[WC] NaNbO3 (Pm-3m): calculated smallest direct gap = 2.337 eV; vs expt.: NaNbO3 (Pbcm): smallest direct gap 4.45 eV (295 K, spectroscopic ellipsometry)
[LDA] PbCdS2 (P3m1), on the lattice of PbZnS2: calculated smallest direct gap = 1.274 eV
[r2SCAN] high tridymite (SiO2), +1.6% biaxial strain in the (10-10) plane, other dimensions held: calculated smallest direct gap = 5.926 eV; vs expt.: unstrained SiO2 (P42/mnm): optical gap 8.75 eV (single crystal, 290 K, optical absorption threshold)
[optB88-vdW] Zn2SnGeO6 (R3): calculated smallest direct gap = 1.554 eV
[LDA] AlBP2 (R3m): calculated smallest direct gap = 1.505 eV
[HSE06@PBE] dolomite-type MgCdC2O6 (R-3), +3.6% shear strain between [1-100] and [0001]: calculated smallest direct gap = 6.059 eV
[GW (G0W0 from PBEsol)] 3C-SiC (F-43m), +2% biaxial strain in the (001) plane: calculated smallest direct gap = 5.478 eV; vs expt.: unstrained SiC (3C, F-43m): smallest direct gap 6.0 eV (298 K)
[HSE06@PBE] W2MoO9 (P-3m1), +3% biaxial strain in the (0001) plane: calculated smallest direct gap = 2.041 eV
[LAK] In3GaP4 (R3m), -0.8% biaxial strain in the (0001) plane: calculated smallest direct gap = 1.454 eV; vs expt.: In0.75Ga0.25P (P63mc): band gap 1.6 eV (nanostructure, 10 K, photoluminescence assigned to band-to-band emission)
[HSE06@PBE] Mo2SSe3, 2D slab, +3.2% uniaxial strain along a shortest lattice vector: calculated smallest direct gap = 1.997 eV
[PBE0@PBE] CaF2 (Fm-3m), +1.5% uniaxial strain along [110], other dimensions held: calculated smallest direct gap = 10.38 eV; vs expt.: unstrained CaF2 (fluorite, Fm-3m): smallest direct gap 11.7 eV (single crystal, Γ15-Γ1 interband transition, above exciton peak, reflection spectra)
[PBE+D3(BJ)] BiSbTe3 (P2/m), +3% uniaxial strain along [010], other dimensions held (remark: doubtful: the gap is so narrow that the bands may be crossed or inverted): calculated smallest direct gap = 0.101 eV